DFT results

SnAc<sub>3</sub>S<sub>3</sub> in #5 by HSE06 -> theoretical smallest direct gap 0.71 eV
PtTc<sub>2</sub> in #189 by PBE -> density 14.77 g/cm³, E<sub>compound</sub> − E<sub>competing</sub> phases 83 meV atom⁻¹, E<sub>coh</sub> per atom 6.61 eV/atom, electronic DOS g(E<sub>F</sub>) 0.87 per eV per atom
Y<sub>2</sub>Cs<sub>3</sub>Br<sub>9</sub> in #164 by r2SCAN+rVV10 -> V/N 36 Å³ per atom; vs experiment: Y2Cs3Br9 (R-3c): volume 37.16 Å³/atom (diffraction)
CrPaTcO6 in P312 by r2SCAN+U -> V/N 12 Å³ per atom
Th2Ta2Fe15 in R-3m by r²SCAN -> highest magnetic moment on any atom 2.83 μ_B, net magnetization 1.45 T, Fermi-level spin polarization magnitude 34 %, energetic preference for ferromagnetism over the lowest-lying alternative ordering 184 meV per magnetic atom
InMnO<sub>3</sub> in #146 by r2SCAN+U -> theoretical smallest direct gap 0.98 eV
Rh<sub>3</sub>Fe<sub>2</sub>YSb<sub>3</sub> in #44 by r²SCAN -> density 8.11 g/cm³, E<sub>compound</sub> − E<sub>competing</sub> phases 143 meV atom⁻¹, E<sub>coh</sub> per atom 4.63 eV/atom, electronic DOS g(E<sub>F</sub>) 0.29 per eV per atom
Cs<sub>3</sub>P<sub>7</sub> in #155 by r2SCAN+rVV10 -> V/N 34 Å³ per atom
SrC<sub>2</sub> in #205 by PBE -> magnetic moment 0.0 μB per atom
MgF<sub>2</sub> in #141 by r2SCAN+D3 -> magnetic moment 0.0 μB per atom
OsWHf in #63 by r²SCAN -> magnetic moment 0.0 μB per atom
Cs<sub>2</sub>SiN<sub>2</sub> in #72 by r²SCAN -> magnetic moment 0.0 μB per atom